Simulation summary

## Cr3 N7 Ti2 Zr2 (R3m, No. 160), C replacing N (site 1 of 7), 14.3% C-doped
r2SCAN results
lattice constant a: 3.077 Å
lattice constant c: 51.79 Å
mean distance from the doped site to its 6 nearest neighbours: 2.154 Å
change in volume per atom: 1.160 %

## Rh3 Ru11 (P3m1, No. 156), Ag replacing Ru (site 11 of 11), 3.03% Ag-doped
r2SCAN results
lattice constant a: 2.705 Å
lattice constant c: 30.08 Å
mean distance from the doped site to its 12 nearest neighbours: 2.721 Å
change in volume per atom: 0.512 %

## Ta2V2GeSi (P4mm), In substituting for Ge, 1 in 4
r2SCAN results
lattice constant a: 3.577 Å
lattice constant c: 7.096 Å
mean distance from the doped site to its 9 nearest neighbours: 2.708 Å
change in volume per atom: 2.074 %

## AgTeO3 (P21/m), Cd substituting for Ag (6-fold site), 1 in 8
r2SCAN results
lattice constant a: 5.457 Å
lattice constant b: 7.481 Å
lattice constant c: 6.928 Å
mean distance from the doped site to its 6 nearest neighbours: 2.407 Å
change in volume per atom: -0.043 %

## β-gallium(II) sulfide, Zn replacing S, 6.25% Zn-doped
r2SCAN+rVV10 results
lattice constant a: 3.599 Å
lattice constant c: 15.12 Å
mean distance from the doped site to its 3 nearest neighbours: 2.477 Å
change in volume per atom: -1.505 %

## Pb2PdCl6 (P21/c), Br substituting for Cl (site 3 of 3), 8.33% Br
HSE06 results
lattice constant a: 9.560 Å
lattice constant b: 6.687 Å
lattice constant c: 7.944 Å
mean distance from the doped site to its 3 nearest neighbours: 2.991 Å
change in volume per atom: 1.654 %

## Pd1 Pt1 Ti1 (Pnma, No. 62), Zr replacing Ti, substitution level 1/8
PBEsol results
lattice constant a: 4.949 Å
lattice constant b: 4.428 Å
lattice constant c: 8.268 Å
mean distance from the doped site to its 12 nearest neighbours: 2.820 Å
change in volume per atom: 1.592 %

## CaCu5-type lanthanum pentanickel, Zn replacing Ni (6-fold site), 10% Zn-doped
PBEsol results
lattice constant a: 4.973 Å
lattice constant c: 3.905 Å
mean distance from the doped site to its 6 nearest neighbours: 2.439 Å
change in volume per atom: 2.046 %

## triclinic copper tungstate (P1̄, No. 2)
HSE06 results
remark: not the ground state
lattice constant a: 4.798 Å
lattice constant b: 4.876 Å
lattice constant c: 5.944 Å
density: 7.563 g/cm³
mean distance to the nearest neighbour: 1.844 Å
shortest distance between two atoms: 1.758 Å
experimental value: a = 4.709, b = 5.845, c = 4.884 Å (triclinic cuproscheelite, powder x-ray diffraction, on the paper's own axes), density 7.5 g/cm³ (298 K)

## Se3 Ti2 (R3̄, No. 148), Sn replacing Ti (site 3 of 3), 25% Sn-doped
r2SCAN results
lattice constant a: 6.689 Å
lattice constant c: 17.59 Å
mean distance from the doped site to its 6 nearest neighbours: 2.830 Å
change in volume per atom: 11.68 %

## SrSiO3 (Pm-3m), Nb substituting for Si, 7.14% Nb
r2SCAN results
lattice constant a: 3.689 Å
mean distance from the doped site to its 6 nearest neighbours: 2.016 Å
change in volume per atom: 2.586 %

## Al4 As3 Ga3 P4 (R3m, No. 160), Sb replacing P (site 2 of 4), substitution level 1/12
r2SCAN results
lattice constant a: 3.949 Å
lattice constant c: 67.75 Å
mean distance from the doped site to its 4 nearest neighbours: 2.592 Å
change in volume per atom: 1.687 %